| crystal | symmetry | method | (∂Eg/∂T)_V at T ≈ 300 K (fixed cell) [meV/K] | electronic part of the relative permittivity from the PBEsol functional | total (electronic + ionic) dielectric constant calculated with PBEsol | mean energy of the infrared-active phonon modes at the PBEsol level [meV] | observed |
|---|---|---|---|---|---|---|---|
| ScAl3N4 | Pmn21 | PBEsol | -0.521 | 5.20 | 10.3 | 98 | Sc0.25Al0.75N (alloy, wurtzite, P63mc): static permittivity 22 (film, along c, 300 K, capacitance-voltage) |